optB86b-vdW run on Mg2HfPd9 (P4/mmm), Cd substituting for Mg, 1 in 4 (remark: doubtful: it includes the strain energy of another functional's geometry) finished: substitution energy = 0.91 eV
DFT-PBEsol run on trigonal ordered In0.25Ga0.75Sb (P3m1), neutral V_Sb defect (site 4 of 4), 32-atom supercell, elemental reference states (remark: doubtful) finished: formation energy = 1.74 eV
r²SCAN+D3(BJ) run on Hf3PtS8, sheet finished: electron affinity = 5.06 eV
DFT-r2SCAN run on Ba6Mg2In (Fmmm) finished: lattice constant a = 6.177 Å, lattice constant b = 15.54 Å, lattice constant c = 18.56 Å
DFT-HSE06 run on orthorhombic Zr3AlO (Cmcm) finished: density of states within about 0.4 eV of the Fermi level = 0.428 states/eV per atom
DFT (LDA) run on V-phase Sc2AlSi2 finished: theoretical band gap = 0.00 eV
DFT-r2SCAN run on tetragonal Li3UO4 (I4/mmm), neutral V_Li defect (site 1 of 2), 40-atom supercell finished: theoretical widest gap near the Fermi level = 1.534 eV, theoretical gap between filled and empty levels = 0.000 eV
DFT-r2SCAN run on Sr2Pt4Ga3Bi (C222), Sn substituting for Ga (4-fold site), 1 in 9 finished: density of states within about 0.4 eV of the Fermi level = 0.401 states/eV per atom
rev-vdW-DF2 run on monoclinic InBiSb2Ga2Te9 (Cm) (remark: doubtful: the cell and its end members may not have kept one structure) finished: energy of mixing from Bi2Sb2Ga2Te9 and In2Sb2Ga2Te9 in the C2/m structure = 9.564 meV/atom
DFT-r2SCAN run on tetragonal CoGaGe(001) surface (P4/nmm), film 10.9 angstroms in thickness finished: work function = 4.61 eV
WC run on tetragonal Rh3Pt5 (I4/mmm), Zn_Pt defect (next to 8 Pt and 4 Rh), dopant: Zn, 20% finished: density of states within about 0.4 eV of the Fermi level = 1.097 states/eV per atom
HSE06@PBE run on orthorhombic zirconium diselenide (ZrSe2) (Pca21), (100) slab, film 6.7 angstroms in thickness finished: electron affinity = 2.94 eV; vs lab value: ZrSe2 (P-3m1): electron affinity = 5.02 eV ((001) face, photoemission threshold minus known band gap)
GW (G0W0@r²SCAN) run on triclinic Zn10S2TeSe7 (P1), far configuration finished: theoretical widest gap near the Fermi level = 2.462 eV, theoretical gap between filled and empty levels = 2.462 eV
TM run on HfNiP (Pnma), (010) surface, 5.5 Å film finished: density of states within about 0.2 eV of the Fermi level = 0.812 states/eV per atom
DFT-r2SCAN run on tetragonal YZrAs(100) surface (P4/nmm), film 10.2 angstroms in thickness finished: density of states within about 0.2 eV of the Fermi level = 0.962 states/eV per atom
SevenNet-0 (machine-learned potential) run on CsRb3Cd4O2Se4 (P1) finished: volume = 29.6 Å³ per atom